Calculated properties

formula	symmetry	system	method	remark	result	measured
Nb2MoO8	Cmm2	-	PBEsol+U	-	volume 14 Å³/atom	-
Al1 Cr1	Fd-3m, no. 227	(110) plane strained biaxially by +1.5%	GW (G0W0 from HSE06)	-	calculated smallest direct gap 1.349 eV	-
Bi2 O8 Pd1 Pt1	P2/m, no. 10	-	PBEsol	-	volume 13 Å³/atom	-
CaB2S4	I4/m	-	RPA@r2SCAN	-	formation energy -1.1 eV/atom	-
Ca1 Hf1 O6 Pb2	F-43m, no. 216	-	mBJ	-	onset of strong absorption (10 per μm) 4.575 eV; reflectance at 589 nm 13.21 %; refractive index at 589 nm 2.142; extinction coefficient at 589 nm 0.000; refractive index at 193 nm 2.172; extinction coefficient at 193 nm 1.152	-
Cd1 Ni4 Y1	F-43m, no. 216	(001) plane strained biaxially by +0.5%	LDA	-	density of states within about 0.2 eV of the Fermi level 0.787 states/eV per atom	-
S4 Se2 Ti1 Zr2	P3m1, no. 156	-	HSE06+D3	-	volume 23 Å³/atom	-
Ir3 Nb4 Rh1	Pmmm, no. 47	-	LDA	-	calculated band gap 0.0 eV	-
Hf1 O8 Sn3	C222, no. 21	-	WC	-	electron effective mass 0.31 m_e	-
anatase titanium dioxide	-	sheared by +2.25% between the [001] and [100] axes	GLLB-SC	-	calculated smallest direct gap 4.619 eV	unstrained TiO2 (anatase, I41/amd): smallest direct gap = 3.5 eV
C3 N1 Ti2 V2	R-3m, no. 166	-	PET-MAD-S 1.6 (machine-learned potential)	-	formation energy -1.1 eV/atom	-
Au3 Nb1 Te4	P-42m, no. 111	-	PBEsol	-	volume 27 Å³/atom	-
Cd1 Pb1 Se6 Sn4	C2/m, no. 12	-	LDA	doubtful: it includes the strain energy of another functional's geometry	formation energy -0.4 eV/atom	-
Au3 In2 Ni4	C2/m, no. 12	(001) plane strained biaxially by -1%	HSE03+SOC	-	density of states within about 0.2 eV of the Fermi level 0.318 states/eV per atom	-
benzene chromium tricarbonyl (C₉H₆CrO₃)	P2₁/m, no. 11	-	r2SCAN+D3(BJ)	-	electron effective mass 2.72 m_e	-
C2 Fe1 P2 Ru3 Sc2	Cm, no. 8	-	PET-MAD-S 1.6 (machine-learned potential)	-	volume 13 Å³/atom	-
Mo4VN4	I4/m	-	PET-OMat-S (machine-learned potential)	-	formation energy -0.5 eV/atom	-
Cl10 Li1 Na1 Sn4	I422, no. 97	-	r2SCAN	-	electron effective mass 0.64 m_e	-
titanite-type CaGe2O5	C2/c	+2.4% biaxial strain in the (100) plane, other dimensions held	HSE06	-	calculated band gap 4.0 eV	-
Cd1 Cs4 Mg1 Pb2	C2/m, no. 12	-	PET-MAD-S 1.6+D3(BJ) (machine-learned potential)	without LO-TO splitting	highest zone-center phonon 276 cm-1	-
F5 Fe1 Rb2	P4/mmm, no. 123	-3% axial strain in the [001] direction	PBEsol	-	volume 19 Å³/atom	unstrained F5 Fe1 Rb2 (Pnma): volume = 16.48 Å³/atom (diffraction)
Au2 Bi1 In1 Ni1	P3m1, no. 156	-	r2SCAN+rVV10	-	volume 22 Å³/atom	-
P1 Pt1	R-3m, no. 166	(0001) plane strained biaxially by -3%	PBEsol	-	volume 16 Å³/atom	-
Mg5CuNi2O8	P4/mmm	-	r2SCAN+rVV10	doubtful	density of states within about 0.4 eV of the Fermi level 0.074 states/eV per atom; spin polarisation near the Fermi level 72.05 %; largest spin moment on one atom 1.689 μB	-